r2SCAN+rVV10 predicts that La₃NSe₃ (Pnma) has a bulk modulus B0 of 51 GPa. r2SCAN+rVV10 shifted to the HSE06 gap predicts that PdHg₂Cs₂Cl₈ (C2/m) has a refractive index in the long-wavelength limit of 1.84, an ion-clamped dielectric constant of 3.40, a n at 589 nm of 1.89, a Δn (long-wavelength limit) of 0.190, a Δn at 589 nm of 0.210 and an Abbe value of 28. r2SCAN gives Pt₂IrRh (P4/nmm) a ratio of absorption cross-section to particle volume for a small sphere suspended in water at wavelengths of 400 to 700 nm of 7.9 μm²/μm³ and a ratio of absorption cross-section to particle volume for a small sphere suspended in water at wavelengths of 700 to 1350 nm of 1.5 μm²/μm³. r2SCAN gives Pt₆RhFe (P4/mmm) an interband ε2 at 3 eV of 14 and an interband ε2 at 5 eV of 5.1. r2SCAN gives Zn₆PtCa₁₂ (Im3̄) a density of states at the Fermi level with spin-orbit coupling of 0.83 per eV per atom and a SOC-corrected cohesive energy of 2.24 eV per atom. r2SCAN+rVV10 predicts that C₉H₈O₄S (P1̄) has a cell volume per atom of 10 Å^3/atom. In experiments on C9H8O4S (P-1), the volume is 10.56 Å³/atom (296 K, diffraction). r2SCAN gives PuYCs₂O₆ (Fm3̄m) a cell volume per atom of 17 Å^3/atom. r2SCAN shifted to the HSE06 gap predicts that SnNaKF₆ (P312) has a refractive index at 589 nm (E ⊥ c) of 1.36 and a refractive index n in the crystallographic c direction at λ = 589 nm of 1.35. r2SCAN gives Ga₈Mg₃Sr₃ (Immm) a CIE 1976 lightness of 82, a CIELAB a* (+ red, − green) of 0.00, a CIELAB b* of -3 and a C* of 3. r2SCAN gives PtMn₂Ti₃ (P4/mmm) a (ρλ)_max (worst transport axis) of 30.2 ×10⁻¹⁶ Ω m². r2SCAN gives Pt₂RuLa₄ (Pbam) a (ρλ)_max (worst transport axis) of 33.3 ×10⁻¹⁶ Ω m². r2SCAN+U predicts that Cu₂YSrBaTlO₇ (Pm) has an Y 4d electron count per atom (filled states) of 1.2, an Y 4d-band center vs. VBM (occupied states) of -3.41 eV, a Cu 3d electron count per atom (filled states) of 9.2, a Cu 3d-band center vs. VBM (occupied states) of -3.87 eV, an O 2p electron count per atom (filled states) of 5.1 and an O 2p-band center vs. VBM (occupied states) of -2.38 eV. r2SCAN predicts that ZnCo₃Mg₂ (R3̄m) has a total magnetic moment per atom of 0.7 μB per atom. r2SCAN predicts that GaNiCoCr (F4̄3m) has a formation energy of -0.2 eV per atom. r2SCAN predicts that ordered Zr₂BiAs₀.₅P₀.₅ (P3̄m1) has a C11 of 164 GPa, a C12 of 71.9 GPa, a C13 of 84.3 GPa, a C33 of 180 GPa, a C44 of 98.7 GPa and a C14 of -3.5 GPa. r2SCAN+SOC predicts that TaSrRbO₄ (P2₁/m) has a spin splitting of the valence band of 0.00 meV, a valence-band spin-splitting constant of 0.00 eV Å, a conduction-band spin splitting Δc of 0.00 meV and a coefficient α of the linear-in-k spin splitting in the conduction band of 0.00 eV Å. r2SCAN gives Cu₂CaP₂ (I4/mmm) a ⟨V_Bader⟩(Ca) of 12.7 Å³, a ⟨V_Bader⟩(Cu) of 12.8 Å³ and a ⟨V_Bader⟩(P) of 19.6 Å³. r2SCAN+U shifted to the HSE06 gap gives CdMn(CO3)2 (R-3) a direct absorption edge (α = 1 μm⁻¹) of 4.97 eV, a calculated offset of the absorption onset above the band gap of 0.47 eV, a direct absorption edge (α = 10 μm⁻¹) of 5.98 eV, an optical absorption coefficient for vertical transitions at a wavelength of 589 nm of 0.00 per μm and an ideal solar conversion efficiency of a 0.5 micron thick PV cell without phonon-assisted absorption of 0.0 %. r2SCAN predicts that NiCo₂ScB (P4/mmm) has a formation energy of -0.3 eV per atom. HSE06 predicts that M-Nb₂O₅ has a calculated energy gap of 2.9 eV. In the lab, Nb2O5 (amorphous) shows a band gap of 3.4 eV. r2SCAN predicts that Al₄CuPtY₂ (Amm2) (remark: metallic, and in good metals electrons carry most of the heat) has an electronic thermal conductivity from the Wiedemann–Franz law at 300 K of 34 W/m·K, a K/μ of 1.55, a longitudinal sound velocity vL of 5.50 km/s, a vt of 3.24 km/s, a vm of 3.59 km/s, a θD of 404 K and a minimum lattice thermal conductivity κ_min of 0.95 W/m·K. HSE06 gives HfAg₂TeO₆ (Fm3̄m) a calculated lowest direct bandgap of 3.69 eV, a calculated band gap in the presence of spin-orbit coupling of 3.32 eV and a calculated direct band gap with SOC of 3.69 eV. r2SCAN+rVV10 shifted to the HSE06 gap gives C₇H₈ClN₃O₄ (Cc) a direct absorption edge (α = 1 μm⁻¹) of 3.10 eV, a calculated offset of the absorption onset above the band gap of 0.00 eV, a direct absorption edge (α = 10 μm⁻¹) of 3.11 eV, an optical absorption coefficient for vertical transitions at a wavelength of 589 nm of 0.00 per μm and an ideal solar conversion efficiency of a 0.5 micron thick PV cell without phonon-assisted absorption of 3.4 %. r2SCAN+rVV10 gives ordered Ba₀.₅Ca₀.₅As (P6̄m2) a K/μ of 1.68, a longitudinal sound velocity vL of 4.26 km/s, a vt of 2.45 km/s, a vm of 2.72 km/s, a θD of 258 K and a minimum lattice thermal conductivity κ_min of 0.52 W/m·K.